L12 Ni3Pt (Pm-3m): theory against experiment

Net moment
- calculated, r2SCAN+SOC: 0.691 μB/atom
- calculated, r2SCAN meta-GGA: 0.712 μB/atom
- calculated, OFR2: 0.627 μB/atom
- calculated, optPBE-vdW: 0.596 μB/atom
- calculated, vdW-DF-C09: 0.587 μB/atom
- calculated, MVS: 0.73 μB/atom
- calculated, vdW-DF-cx: 0.569 μB/atom
- calculated, r2SCAN+rVV10: 0.709 μB/atom
- calculated, HISS: 0.702 μB/atom
- calculated, DFT (PBEsol): 0.596 μB/atom
- calculated, DFT (PBE): 0.615 μB/atom
- calculated, HSE06 hybrid DFT: 0.711 μB/atom
- calculated, DFT-LDA: 0.545 μB/atom
- calculated, rSCAN: 0.695 μB/atom
- lab: 0.38 μB (saturation moment per atom, Cu3Au type (L1_2), ordered, annealed, ordered; extrapolated to 0 K)
- lab: 0.415 μB (saturation moment per atom, Cu3Au type, 0 K, ordered state)

Lattice constant a
- calculated, r2SCAN meta-GGA: 3.623 Å
- calculated, DFT (PBE): 3.655 Å
- calculated, DFT (PBEsol): 3.6 Å
- lab: 3.65 Å (L1_2)
- lab: 3.646 Å (295 K)
- lab: 3.67 Å (cP4)